First-principles data

DFT (PBEsol) gives antiperovskite La$_{3}$AlC (+2.4% shear strain between [110] and [001]) a density of electronic states g(E) within roughly 0.2 eV on either side of the Fermi level of 0.793 states/eV per atom, a strain energy per atom of 1.609 meV/atom and a σ$_{shear}$ of 0.810 GPa. PET-OMAD-S (machine-learned potential) predicts that 2H-silicon carbide (remark: without LO-TO splitting) has a highest optical phonon frequency at Γ of 839 cm-1. In experiments on SiC (3-layer polytype, F-43m), the highest zone-centre phonon is 795 cm⁻¹ (Raman).